Simulation summary

[PBE+D3] Ni2VGa (Fm-3m): mean atomic volume = 11.8 Å3/atom; vs measured: volume 12.23 Å³/atom (diffraction)
[PBE0] zinc blende AlP (remark: of the electrons alone, at long wavelengths): real part of the refractive index = 2.67, n_max − n_min = 0.000; vs measured: refractive index 3.027 (zincblende, 300 K)
[r2SCAN] NaCl-type SnTe (remark: negative for an imaginary frequency, so the structure is unstable in this method): ωTO(Γ) = -62.7 cm-1; vs measured: zone-centre TO phonon 3.2 meV (rock salt, 4 K)
[r²SCAN+D3] double perovskite La2MgTiO6: formation enthalpy = -3.62 eV atom⁻¹
[HSE06] BeTe (F-43m), on the r2SCAN structure: theoretical Eg^dir = 4.48 eV; vs measured: smallest direct gap 4.1 eV (298 K)
[r²SCANh] FeOCl (Pmmn): bulk modulus K = 32 GPa; vs measured: bulk modulus 45 GPa (FeOCl type, 6 K, XRD equation of state)
[BLYP] rhombohedral perovskite CsGeCl3 (remark: it relaxed far from the starting structure): mean atomic volume = 39.9 Å3/atom
[MS2] Cr2AlC MAX phase (P63/mmc): spin moment of chromium = 1.18 Bohr magnetons, spin moment of carbon = 0.09 Bohr magnetons
[PBEsol] C15 LuFe2 (Fd-3m): lattice parameter along the a axis = 7.002 Å; vs measured: a = 7.217 Å (MgCu2 type)
[PBE] MgO (Fm-3m): highest zone-centre mode frequency (LO/TO splitting included) = 678 cm-1, ωLO(q → 0) = 678 cm-1; vs measured: zone-centre LO phonon 707 cm⁻¹ (rocksalt)
[vdW-DF-cx] fluorite CdF2 (Fm-3m): mean atomic volume = 13.1 Å3/atom; vs measured: volume 13.03 Å³/atom (diffraction)
[vdW-DF-cx] LaCuOTe (P4/nmm): formation enthalpy = -1.95 eV atom⁻¹
[PET-OMat (a learned potential that was trained on PBE), at its own relaxed structure and not DFT's] B11 TiAg (P4/nmm): mean atomic volume = 17.5 Å3/atom; vs measured: TiAg (P4/mmm): volume 17.17 Å³/atom (diffraction)
[LAK] α-MnMoO4 (C2/m) (remark: in its own antiferromagnetic order): net magnetic moment μ = 0.00 μ_B/atom
[revPBE] GdRh (Pm-3m): mean atomic volume = 21.2 Å3/atom; vs measured: volume 20.27 Å³/atom (diffraction)
[LAK] rock salt AgCl (Fm-3m): shear modulus of a randomly oriented polycrystal = 9.12 GPa, isotropic Young's modulus = 25.7 GPa, Poisson coefficient ν in the isotropic approximation = 0.407, stiffness matrix element C11 = 63.7 GPa, stiffness matrix element C12 = 37.5 GPa, stiffness matrix element C13 = 37.5 GPa; vs measured: shear modulus 7.1 GPa, Young's modulus 20 GPa, Poisson's ratio 0.4 (face centered cubic), C11 60 GPa (single crystal, 298 K), C12 36.2 GPa (single crystal, 293 K, ultrasonic)
[HSE06+D3] orthorhombic PdSe2: highest zone-centre mode frequency (LO/TO splitting included) = 291 cm-1
[PET-OMat (a learned potential that was trained on PBE), at its own relaxed structure and not DFT's] α-BeSO4: formation enthalpy = -1.84 eV atom⁻¹; vs measured: formation enthalpy -288.05 kcal/mol (α, 298 K)
[r²SCAN+D3] columbite NiNb2O6: formation enthalpy = -2.56 eV atom⁻¹
[r²SCAN+rVV10] cattierite (CoS2): cohesive energy = 4.22 eV atom⁻¹
[optB88-vdW] B11 ZrAg (P4/nmm): formation enthalpy = -0.15 eV atom⁻¹
[vdW-DF2] rock salt PbTe (Fm-3m): shear modulus of a randomly oriented polycrystal = 20.2 GPa, isotropic Young's modulus = 50.2 GPa, Poisson coefficient ν in the isotropic approximation = 0.243, stiffness matrix element C11 = 84.0 GPa, stiffness matrix element C12 = 6.9 GPa, stiffness matrix element C13 = 6.9 GPa; vs measured: shear modulus 22 GPa (cubic, 293 K, polycrystal average from single-crystal data), Young's modulus 54.1 GPa (300 K, ultrasonic pulse-echo), Poisson's ratio 0.26, C11 107.2 GPa (altaite, 298 K), C12 4.38 GPa (10 K, measured by Houston et al.)
[PBE] brannerite-type MgV2O6 (C2/m) (remark: it relaxed far from the starting structure): formation enthalpy = -2.46 eV atom⁻¹; vs measured: formation enthalpy -526.19 kcal/mol (298 K)
[optB88-vdW] orthorhombic BeSiN2 (Pna2_1): formation enthalpy = -1.39 eV atom⁻¹